Task: estimate the vdW-DF2 result for In₂Ge₂Te₇ in Fd-3m.
Answer: DOS within ~0.4 eV of EF 1.178 states/eV per atom

Task: estimate the r2SCAN+SOC result for Ta₈CuRuRh₂ in I4/mmm (constrained to the Zr₈CuRuRh₂ lattice).
Answer: DOS within ~0.4 eV of EF 1.049 states/eV per atom

Task: estimate the r2SCAN meta-GGA result for ordered PdAl₁.₇₅In₀.₂₅ in P-43m.
Answer: DOS within ~0.4 eV of EF 0.385 states/eV per atom, highest zone-center phonon frequency of the computed cell 302.1 cm⁻¹ and mixing enthalpy with respect to Fm-3m PdAl₂ and Fm-3m PdIn₂ 24.11 meV/atom

Q: What does DFT (PBEsol) give for Ta₃C₂ in P4/mbm?
A: The DOS within ~0.4 eV of EF is 0.407 states/eV per atom, the G_VRH is 157.2 GPa, the Hill-averaged Young's modulus is 402.4 GPa, the elastic modulus C11 is 509.0 GPa, the elastic modulus C12 is 220.1 GPa and the elastic modulus C13 is 196.7 GPa.

Task: estimate the r2SCAN meta-GGA result for ZrNb₅N₆ in R32.
Answer: DOS within ~0.4 eV of EF 0.307 states/eV per atom

Task: estimate the r2SCAN meta-GGA result for Mg₂B₂C in C2/m.
Answer: DOS within ~0.4 eV of EF 0.141 states/eV per atom, G_VRH 24.49 GPa, Hill-averaged Young's modulus 66.53 GPa, highest zone-center phonon frequency of the computed cell 1538 cm⁻¹, isotropic Poisson ratio (VRH) 0.358 and polycrystalline longitudinal sound velocity 7.322 km s⁻¹

Task: estimate the rVV10 result for TaWMo₂S₈ in P3m1 (+1.5% equibiaxial strain in (0001), other strain components zero).
Answer: DOS within ~0.4 eV of EF 0.194 states/eV per atom, strain energy Es 6.633 meV/atom and mean in-plane stress σ∥ (positive = tensile) 3.691 GPa

Q: What does SG4 give for FrRbSeS₃ in Cm?
A: The DOS within ~0.4 eV of EF is 0.500 states/eV per atom.

Task: estimate the HSE06 hybrid DFT result for ordered Zn₂SnTe₀.₅Se₂.₅ in C2/m.
Answer: DOS within ~0.4 eV of EF 0.089 states/eV per atom

Task: estimate the WC result for YPt₂Pd in Cmmm.
Answer: DOS within ~0.4 eV of EF 0.691 states/eV per atom

Q: What does mBEEF give for NiCu₅ in C2/m?
A: The DOS within ~0.4 eV of EF is 0.427 states/eV per atom.

Task: estimate the HSE12s result for AuAg in Pmma.
Answer: DOS within ~0.4 eV of EF 0.241 states/eV per atom

Q: What does DFT-LDA give for Cs₂ZnCl₃F₂ in Amm2 (remark: doubtful: it relaxed to a cell whose proportions differ from the given one's by over 8%)?
A: The DOS within ~0.4 eV of EF is 0.703 states/eV per atom.

Q: What does HSE06 hybrid DFT give for Lu₂SbTe in C2/m?
A: The DOS within ~0.4 eV of EF is 0.339 states/eV per atom and the highest zone-center phonon frequency of the computed cell is 162.4 cm⁻¹.

Q: What does MS-B86bl give for ordered In₀.₇₅Ga₀.₂₅Sb₀.₅As₁.₅ in P3m1 (constrained to the In₃GaAl₂As₆ lattice)?
A: The DOS within ~0.4 eV of EF is 0.283 states/eV per atom.

Q: What does r2SCAN meta-GGA give for Ba₂Br₅ in Ibam?
A: The DOS within ~0.4 eV of EF is 0.195 states/eV per atom.

Q: What does HSEsol give for HfMoTiN₃ in P-3m1?
A: The DOS within ~0.4 eV of EF is 0.367 states/eV per atom.

Task: estimate the HSE06 hybrid DFT result for Pt₆SnPb₅ in R32.
Answer: DOS within ~0.4 eV of EF 0.360 states/eV per atom

Q: What does r2SCAN meta-GGA give for Ta₁₀CoRh in I4/mmm?
A: The DOS within ~0.4 eV of EF is 0.870 states/eV per atom, the highest zone-center phonon frequency of the computed cell is 189.4 cm⁻¹ and the mixing enthalpy with respect to P4/mmm Ta₅Rh and P4/mmm Ta₅Co is 6.349 meV/atom.

Q: What does WC give for MgCuAl in Imma?
A: The DOS within ~0.4 eV of EF is 0.269 states/eV per atom.

Q: What does r2SCAN meta-GGA give for AlB2-type zirconium boride in P6/mmm?
A: The DOS within ~0.4 eV of EF is 0.100 states/eV per atom, the orientationally averaged unscreened plasma frequency is 4.557 eV, the free-carrier plasma energy in the ab plane is 4.619 eV, the c-axis Drude plasma frequency is 4.429 eV, the orientation-averaged ρλ product is 22.73 10⁻¹⁶ Ω m² and the ab-plane ρ × λ is 22.14 10⁻¹⁶ Ω m².

Task: estimate the r2SCAN meta-GGA result for ZrFeCo₄ in F-43m.
Answer: DOS within ~0.4 eV of EF 0.917 states/eV per atom, spin polarization near the Fermi level -57.01 %, highest zone-center phonon frequency of the computed cell 358.2 cm⁻¹, highest spin magnetic moment among all atomic sites 3.106 μB and mixing enthalpy with respect to F-43m ZrCo₅ and F-43m ZrFe₅ -43.29 meV/atom

Q: What does optPBE-vdW give for Sc₂BiTe in C2/m?
A: The DOS within ~0.4 eV of EF is 0.664 states/eV per atom.

Q: What does DFT-LDA give for L12 Fe₃Ge?
A: The DOS within ~0.4 eV of EF is 1.115 states/eV per atom, the spin polarization near the Fermi level is -50.14 % and the highest spin magnetic moment among all atomic sites is 2.000 μB.
Experiment gives it an ordered moment of 2.2 μB (for Fe, magnetization and Mossbauer spectroscopy).

Task: estimate the HSE06 hybrid DFT result for La₅YAu₄Zn₂ in I4mm.
Answer: DOS within ~0.4 eV of EF 0.658 states/eV per atom

Task: estimate the HSE06 hybrid DFT result for YAg₃P in P4mm.
Answer: DOS within ~0.4 eV of EF 0.311 states/eV per atom and highest zone-center phonon frequency of the computed cell 276.8 cm⁻¹

Task: estimate the r2SCAN-L result for BaLaZn₂In₂ in P-3m1.
Answer: DOS within ~0.4 eV of EF 0.484 states/eV per atom

Q: What does r2SCAN+D3(BJ) give for HfMoGe in Pnma (uniaxial strain ε = +1% along [010])?
A: The DOS within ~0.4 eV of EF is 0.408 states/eV per atom, the strain energy Es is 0.737 meV/atom and the stress along the uniaxial loading direction (positive for tension) is 1.477 GPa.

Task: estimate the vdW-DF result for CaLaTi₄Ir₆ in I4/mmm.
Answer: DOS within ~0.4 eV of EF 0.599 states/eV per atom

Q: What does r2SCAN+SOC give for V₂NbRu in P4/mmm?
A: The DOS within ~0.4 eV of EF is 0.627 states/eV per atom.

Q: What does r2SCAN+SOC give for ordered La₃N₂Se₀.₅S₀.₅ in C2/m?
A: The DOS within ~0.4 eV of EF is 0.249 states/eV per atom.

Q: What does optB88-vdW give for TaSn₃S₅Se₃ in Pm?
A: The DOS within ~0.4 eV of EF is 0.197 states/eV per atom.